Calculated properties

orthorhombic AlSr$_2$SbTe$_5$ (space group No. 36) | r²SCAN+rVV10 | band-gap shift per unit pressure -8.9 meV/GPa | computed change in band gap per unit volumetric strain 0.32 eV | computed direct-gap volume deformation potential a$_V$ 0.19 eV | modulus of hydrostatic compression 35.9 GPa
tetragonal Ti$_3$Ac$_2$K$_2$O$_{10}$ (space group No. 139) | r²SCAN | band-gap shift per unit pressure -5.9 meV/GPa | computed change in band gap per unit volumetric strain 0.65 eV | computed direct-gap volume deformation potential a$_V$ 0.58 eV | modulus of hydrostatic compression 111 GPa
tetragonal Ga$_2$GeTe$_4$ (space group No. 82) | r²SCAN+rVV10 | band-gap shift per unit pressure -153 meV/GPa | computed change in band gap per unit volumetric strain 4.19 eV | computed direct-gap volume deformation potential a$_V$ 1.83 eV | modulus of hydrostatic compression 27.4 GPa
monoclinic AlBiBaSe$_4$ (space group No. 11) | r²SCAN+rVV10 | band-gap shift per unit pressure -28.2 meV/GPa | computed change in band gap per unit volumetric strain 0.82 eV | computed direct-gap volume deformation potential a$_V$ 2.77 eV | modulus of hydrostatic compression 29.3 GPa
rhombohedral In$_3$O$_3$N (space group No. 166) | r²SCAN | band-gap shift per unit pressure 23.8 meV/GPa | computed change in band gap per unit volumetric strain -3.83 eV | computed direct-gap volume deformation potential a$_V$ -3.83 eV | modulus of hydrostatic compression 161 GPa
orthorhombic SnAl$_4$O$_7$ (space group No. 31) | r²SCAN | band-gap shift per unit pressure 3.4 meV/GPa | computed change in band gap per unit volumetric strain -0.17 eV | computed direct-gap volume deformation potential a$_V$ -1.13 eV | modulus of hydrostatic compression 51.8 GPa
Ba4ZrSe6 (space group R-3c) | r²SCAN+rVV10 | band-gap shift per unit pressure -23.4 meV/GPa | computed change in band gap per unit volumetric strain 1.01 eV | computed direct-gap volume deformation potential a$_V$ 1.18 eV | modulus of hydrostatic compression 43.0 GPa
lisitsynite (KSi$_2$BO$_6$) | r²SCAN | band-gap shift per unit pressure 86.5 meV/GPa | computed change in band gap per unit volumetric strain -5.28 eV | computed direct-gap volume deformation potential a$_V$ -6.17 eV | modulus of hydrostatic compression 61.0 GPa
orthorhombic AlRbCs$_2$Sb$_2$ (space group No. 72) | r²SCAN+rVV10 | band-gap shift per unit pressure 246 meV/GPa | computed change in band gap per unit volumetric strain -3.35 eV | computed direct-gap volume deformation potential a$_V$ -3.36 eV | modulus of hydrostatic compression 13.6 GPa
TiO$_2$-II | r²SCAN | band-gap shift per unit pressure 13.3 meV/GPa | computed change in band gap per unit volumetric strain -3.04 eV | computed direct-gap volume deformation potential a$_V$ -3.28 eV | modulus of hydrostatic compression 228 GPa [experimental value: bulk modulus = 258 GPa (powder); TiO2 (rutile, P42/mnm): pressure slope of the gap = 11.9 meV/GPa (298 K, indirect edge, wavelength-modulated absorption)]
MnTaMoO6 (space group P42nm) | r²SCAN+U | band-gap shift per unit pressure -35.9 meV/GPa | computed change in band gap per unit volumetric strain 6.71 eV | computed direct-gap volume deformation potential a$_V$ 6.86 eV | normalized volume derivative of the magnetic moment, (V/M)(dM/dV) 0.15 | modulus of hydrostatic compression 187 GPa
cubic AuCaSrP (space group No. 216) | r²SCAN | band-gap shift per unit pressure -17.6 meV/GPa | computed change in band gap per unit volumetric strain 0.94 eV | modulus of hydrostatic compression 53.5 GPa
tetragonal AlAg$_5$F$_8$ (space group No. 82) | r²SCAN | band-gap shift per unit pressure -47.1 meV/GPa | computed change in band gap per unit volumetric strain 0.93 eV | computed direct-gap volume deformation potential a$_V$ 0.82 eV | modulus of hydrostatic compression 19.7 GPa
LaCuNb2O7Cl (space group P4/mmm) | r²SCAN | band-gap shift per unit pressure 3.9 meV/GPa | computed change in band gap per unit volumetric strain -0.60 eV | computed direct-gap volume deformation potential a$_V$ -1.48 eV | normalized volume derivative of the magnetic moment, (V/M)(dM/dV) 0.26 | modulus of hydrostatic compression 153 GPa
triclinic C$_{20}$H$_8$CoN$_6$S$_8$ (space group No. 2) | r²SCAN+rVV10 | band-gap shift per unit pressure 69.2 meV/GPa | computed change in band gap per unit volumetric strain -0.80 eV | computed direct-gap volume deformation potential a$_V$ -0.76 eV | modulus of hydrostatic compression 11.6 GPa
hexagonal LiI (space group No. 186) | r²SCAN+rVV10 | band-gap shift per unit pressure 160 meV/GPa | computed change in band gap per unit volumetric strain -2.73 eV | computed direct-gap volume deformation potential a$_V$ -2.73 eV | modulus of hydrostatic compression 17.1 GPa [experimental value: LiI (NaCl structure, Fm-3m): bulk modulus = 16.84 GPa (Murnaghan fit to 45 kbar, piston displacement compression)]
monoclinic Au$_2$CsF$_7$ (space group No. 15) | r²SCAN | band-gap shift per unit pressure -55.2 meV/GPa | computed change in band gap per unit volumetric strain 0.90 eV | computed direct-gap volume deformation potential a$_V$ 0.78 eV | modulus of hydrostatic compression 16.2 GPa
orthorhombic Sn$_2$MgBa$_3$ (space group No. 72) | r²SCAN | band-gap shift per unit pressure -75.1 meV/GPa | computed change in band gap per unit volumetric strain 1.61 eV | computed direct-gap volume deformation potential a$_V$ 1.61 eV | modulus of hydrostatic compression 21.4 GPa
monoclinic Ti$_4$La$_2$O$_{11}$ (space group No. 15) | r²SCAN | band-gap shift per unit pressure 7.0 meV/GPa | computed change in band gap per unit volumetric strain -0.97 eV | computed direct-gap volume deformation potential a$_V$ -1.13 eV | modulus of hydrostatic compression 140 GPa
Na2Co(SO4)2·4H2O (space group P21/c) | r²SCAN+U | band-gap shift per unit pressure -8.4 meV/GPa | computed change in band gap per unit volumetric strain 0.32 eV | computed direct-gap volume deformation potential a$_V$ 0.30 eV | normalized volume derivative of the magnetic moment, (V/M)(dM/dV) 0.00 | modulus of hydrostatic compression 38.5 GPa
orthorhombic InMgSb (space group No. 62) | r²SCAN+rVV10 | band-gap shift per unit pressure 14.3 meV/GPa | computed change in band gap per unit volumetric strain -0.52 eV | computed direct-gap volume deformation potential a$_V$ 0.20 eV | modulus of hydrostatic compression 36.5 GPa
GeSi3 (space group P-4m2) | r²SCAN | band-gap shift per unit pressure -21.5 meV/GPa | computed change in band gap per unit volumetric strain 1.96 eV | computed direct-gap volume deformation potential a$_V$ 1.73 eV | modulus of hydrostatic compression 90.9 GPa
monoclinic ZnMgAgF$_6$ (space group No. 15) | r²SCAN | band-gap shift per unit pressure -35.7 meV/GPa | computed change in band gap per unit volumetric strain 2.51 eV | computed direct-gap volume deformation potential a$_V$ 2.47 eV | normalized volume derivative of the magnetic moment, (V/M)(dM/dV) 0.09 | modulus of hydrostatic compression 70.3 GPa
fredrikssonite (Mg$_2$MnO$_5$B) | r²SCAN+U | band-gap shift per unit pressure 7.9 meV/GPa | computed change in band gap per unit volumetric strain -1.31 eV | computed direct-gap volume deformation potential a$_V$ -1.31 eV | normalized volume derivative of the magnetic moment, (V/M)(dM/dV) 0.24 | modulus of hydrostatic compression 166 GPa
monoclinic ScAg$_5$F$_8$ (space group No. 5) | r²SCAN | band-gap shift per unit pressure -16.6 meV/GPa | computed change in band gap per unit volumetric strain 0.94 eV | computed direct-gap volume deformation potential a$_V$ 1.98 eV | modulus of hydrostatic compression 56.4 GPa
monoclinic NiBaN$_3$ (space group No. 12) | r²SCAN | band-gap shift per unit pressure -31.1 meV/GPa | computed change in band gap per unit volumetric strain 1.11 eV | computed direct-gap volume deformation potential a$_V$ 0.92 eV | modulus of hydrostatic compression 35.6 GPa
orthorhombic Lu$_2$EuO$_4$ (space group No. 62) | r²SCAN | band-gap shift per unit pressure -17.9 meV/GPa | computed change in band gap per unit volumetric strain 2.37 eV | computed direct-gap volume deformation potential a$_V$ 2.37 eV | normalized volume derivative of the magnetic moment, (V/M)(dM/dV) 0.03 | modulus of hydrostatic compression 133 GPa
BaCaZrSnO6 (space group F-43m) | r²SCAN | band-gap shift per unit pressure 56.5 meV/GPa | computed change in band gap per unit volumetric strain -9.42 eV | computed direct-gap volume deformation potential a$_V$ -9.42 eV | modulus of hydrostatic compression 167 GPa
C₇H₃CdNO₄ (space group P2₁/c) | r²SCAN+rVV10 | band-gap shift per unit pressure -86.5 meV/GPa | computed change in band gap per unit volumetric strain 1.90 eV | computed direct-gap volume deformation potential a$_V$ 1.61 eV | modulus of hydrostatic compression 22.0 GPa
tetragonal Ba$_5$Sb$_2$OS (space group No. 123) | r²SCAN+rVV10 | band-gap shift per unit pressure -45.7 meV/GPa | computed change in band gap per unit volumetric strain 1.79 eV | computed direct-gap volume deformation potential a$_V$ 1.79 eV | modulus of hydrostatic compression 39.2 GPa
tetragonal Zn$_2$K$_3$F$_7$ (space group No. 139) | r²SCAN | band-gap shift per unit pressure 27.4 meV/GPa | computed change in band gap per unit volumetric strain -1.73 eV | computed direct-gap volume deformation potential a$_V$ -3.83 eV | modulus of hydrostatic compression 63.0 GPa
monoclinic SnGeOF$_2$ (space group No. 12) | r²SCAN+rVV10 | band-gap shift per unit pressure -70.5 meV/GPa | computed change in band gap per unit volumetric strain 1.37 eV | computed direct-gap volume deformation potential a$_V$ 1.88 eV | modulus of hydrostatic compression 19.4 GPa